DFT results

When Y2MnCoPb2 intermetallic (P-4m2) is calculated with RPBE, the mean atomic volume is 24.1 Å^3/atom.
When Ta2Co (I4/mcm) (+2% biaxial strain in the (001) plane) is calculated with DFT (PBE), the mean atomic volume is 15.9 Å^3/atom. Measurements on unstrained Ta2Co (I4/mcm) find a volume of 15.49 Å³/atom (diffraction).
We ran DFT-LDA on c-HfO2 (remark: doubtful) and found that its mean atomic volume is 10.3 Å^3/atom. Measurements on it find a volume of 11.15 Å³/atom (diffraction).
When ordered Ge0.2Si0.8C (R3m) (+1.5% isotropic strain within the (0001) plane) is calculated with DFT (PBE), the m_h* (harmonic average over directions) is 0.636 m0, the strain energy is 8.046 meV/atom and the mean biaxial stress (tension positive) is 7.788 GPa.
We ran DFT (PBEsol) on the tin oxide SnO2 (P6222) and found that its mean atomic volume is 22.5 Å^3/atom. Experiment gives SnO2 (P42/mnm) a volume of 11.97 Å³/atom (diffraction).
We ran DFT (PBE) on the hafnium zirconium tin selenide HfZrSnSe6 (P3m1) and found that its mean atomic volume is 25.5 Å^3/atom.
We ran DFT (PBE) on TiKOTe (Pmm2) and found that its density of states within about 0.2 eV of the Fermi energy is 0.584 states/eV per atom, its Fermi velocity averaged over the Fermi surface is 1.867 10⁵ m/s, its spin polarization ratio near the Fermi energy is 81.49 % and its maximum local spin moment is 0.790 μB.
We ran DFT (PBEsol) on TaNbN2 (Pmm2) (+3% biaxial strain in the (001) plane, other dimensions held) and found that its strain energy is 48.87 meV/atom and its mean biaxial stress (tension positive) is 23.18 GPa.
When the cobalt platinum nickel germanide CoPt2NiGe4 (Pm) is calculated with DFT-LDA (remark: doubtful: it includes the strain energy of another functional's geometry), the formation energy per atom is -0.44 eV per atom.
We ran DFT (PBE) on the chromium rhodium boride CrRh6B3 (Cm) and found that its formation energy per atom is -0.27 eV per atom.
When ordered Zr0.5Ti0.5Se2 (Pmmn) is calculated with r2SCAN meta-GGA, the calculated minimum direct band gap is 0.501 eV.
We ran DFT (PBEsol) on the gallium aluminum oxide GaAlO3 (Cm) (+1.5% isotropic strain within the (001) plane) and found that its first-shell O bond distance (max.) is 2.069 Å and its strain along the (001) plane normal is -0.837 %.
When BP (P63/mmc) is calculated with PET-OMat-S (machine-learned potential), the mean atomic volume is 10.4 Å^3/atom. Experiment gives BP (F-43m) a volume of 11.77 Å³/atom (diffraction).
When the tungsten rhenium telluride WReTe4 (P-6m2) is calculated with DFT (PBE), the magnetization M is 0.13 μ_B/atom.
When Ni3PdGe2Si2 (Pm) ([001] axis strained uniaxially by +1%) is calculated with DFT (PBEsol), the first-shell Si bond distance (max.) is 2.827 Å and the average lateral strain is -0.366 %.
We ran DFT (PBE) on Nb6AsP5 (Cm) and found that its lattice constant a is 11.97 Å, its b-axis lattice constant is 3.369 Å, its c lattice constant is 10.07 Å, its D_calc is 6.704 g/cm³, its average nearest-neighbor distance ⟨d_NN⟩ is 2.542 Å and its conventional unit cell angle β is 106.3 deg.